At the PBEsol level, Fe3Al in Fm-3m shows an average volume per atom of 11 A^3/atom.
According to AM05, Mn3Ge in P63/mmc has an average volume per atom of 11 A^3/atom.
At the SevenNet-0 (machine-learned potential) level, orthorhombic KLaHf₂O₆ in Pmm2, #25 shows an average volume per atom of 14 A^3/atom.
According to BLYP, rock-salt InN in Fm3̄m, #225 has an average volume per atom of 14 A^3/atom. Experimentally, InN (P63mc) has a volume of 15.39 Å³/atom (diffraction).
At the r2SCAN+rVV10 level, Cu2GaAlO4 in P-3m1 shows an average volume per atom of 10 A^3/atom.
According to PBE, monoclinic Hf₃Zr₂C₅ in C2/m, #12 ([001] axis strained uniaxially by -1.6%) has an average volume per atom of 13 A^3/atom.
At the SevenNet-l3i5 (machine-learned potential) level, hexagonal ZnO in P6₃mc, #186 shows an average volume per atom of 12 A^3/atom.
According to LDA, trigonal PbSi₅C₆ in P3m1, #156 (under biaxial strain of -2.4% in the (0001) plane) has an average volume per atom of 11 A^3/atom.
According to SevenNet-0 (machine-learned potential), hexagonal ZrWN₂ in P6̄m2, #187 has an average volume per atom of 11 A^3/atom.
At the PBEsol level, B-Nb₂O₅ in C2/c, #15 shows an average volume per atom of 12 A^3/atom. As measured, it has a volume of 11.91 Å³/atom (diffraction).
According to optB88-vdW, LaSc in P4/mmm (-1% biaxial strain in the (001) plane) has an average volume per atom of 30 A^3/atom.
According to optB88-vdW, trigonal Mn₂TeSe in P3m1, #156 (ferromagnetic order) has an average volume per atom of 29 A^3/atom.
According to PBE, tetragonal NdMn₂Si₃ in I4/mmm, #139 has an average volume per atom of 17 A^3/atom.
At the PET-OMat-S (machine-learned potential) level, tetragonal Co₃Pt₂Ni₃ in P4mm, #99 shows an average volume per atom of 12 A^3/atom.
According to LDA, monoclinic Hf₂TiS₆ in C2/m, #12 (under biaxial strain of +1% in the (001) plane) has an average volume per atom of 20 A^3/atom.
According to SevenNet-0 (machine-learned potential), tetragonal SbGa₂P₃ in I4̄m2, #119 has an average volume per atom of 23 A^3/atom.
At the PBEsol level, rock-salt TlBr shows an average volume per atom of 35 A^3/atom. Experimentally, TlBr (Pm-3m) has a volume of 31.52 Å³/atom (diffraction).
According to PBEsol, hexagonal ZrClF in P6₃/mmc, #194 has an average volume per atom of 22 A^3/atom.
According to non-SCC DFTB (tight binding), tetragonal SiO₂ in P4₁2₁2, #92 (under 4 GPa) has an average volume per atom of 11 A^3/atom. Measurements on SiO2 (P41212) at ambient pressure find a volume of 14.11 Å³/atom (10 K, diffraction).
According to PET-OMat-S (machine-learned potential), Bi2SbS3 in P-3m1 has an average volume per atom of 25 A^3/atom.
At the r2SCAN level, cubic Cs₂CuInI₆ in Fm3̄m, #225 shows an average volume per atom of 40 A^3/atom.
At the PET-OMat-S (machine-learned potential) level, Co10NiIr in P3m1 shows an average volume per atom of 11 A^3/atom.
At the GFN1-xTB (tight binding) level, wurtzite SiGe in P63mc (-2.4% biaxial strain in the (11-20) plane) shows an average volume per atom of 23 A^3/atom.
According to PBEsol, orthorhombic InGaSTe in Pmn2₁, #31 ([100] axis strained uniaxially by +3%) has an average volume per atom of 25 A^3/atom.